Simulation summary

According to PBEsol, FeNiB2(100) (space group Pmn21, no. 31) (9.2 Å thick layer) (remark: doubtful) has a work function Φ of 5.18 eV.
At the r²SCAN level, lutetium incorporated on the zirconium sublattice (LuZr) (8-fold site) in HfZr2TiO8 (space group I-4, no. 82) (dopant: Lu, 25%) (remark: doubtful) shows a total spin moment ms of the cell of 1 μ_B.
At the PBE level, fluorite-type cobalt disilicide (space group Fm-3m, no. 225) shows a DOS within ~0.2 eV of EF of 0.339 states/eV per atom and a mean carrier speed at the Fermi energy of 7.528 10⁵ m/s.
According to rev-vdW-DF2, GeSb2Se2Te2 (space group R3m, no. 160) has a formation energy of -0.15 eV/atom.
Experimentally, AlN (F-43m) has a smallest direct gap of 5.93 eV (film, spectroscopic ellipsometry). At the PBEsol level, a (110)-oriented surface of aluminium nitride (AlN) (space group F-43m, no. 216) (18.6 Å thick layer) shows a calculated minimum direct band gap of 2.808 eV.
At the LDA level, boron incorporated on the carbon sublattice (BC) (site 1 of 4) in ordered Sn1.5Ge0.5C (space group P3m1, no. 156) (dopant: B, 8.33%) shows a DOS within ~0.4 eV of EF of 0.121 states/eV per atom.
According to HSE06@PBE, In2AlP2As(11-20) (space group P3m1, no. 156) (6.2 Å thick layer) has a calculated electronic band gap of 1.31 eV.
At the SevenNet-0 (machine-learned potential) level, Ti4NbC2N3 (space group R3m, no. 160) shows a C44 of 175.9 GPa and a Voigt-Reuss-Hill Poisson ratio ν_VRH of 0.291.
According to PBE, a neutral magnesium-site vacancy (VMg) in MgBe4Au3 (space group R3, no. 146) (relative to the pure elements, supercell of 32 atoms) has an E_form of 1.17 eV.
According to SCAN, Pb4Hf2TiSnO12 (space group Imm2, no. 44) has a directionally averaged hole effective mass (harmonic mean) of 0.643 m_0.
According to PBEsol, Hf2Ti3CN4 (space group R-3m) has a DOS within ~0.4 eV of EF of 0.350 states/eV per atom.
At the r²SCAN+D3(BJ) level, cadmium incorporated on the aluminum sublattice (CdAl) (site 2 of 3) in ordered Ga0.625Al0.375Se (space group P3m1, no. 156) (1/12 substitution) shows a total spin moment ms of the cell of 1 μ_B and a largest on-site spin moment of 0.059 μ_B.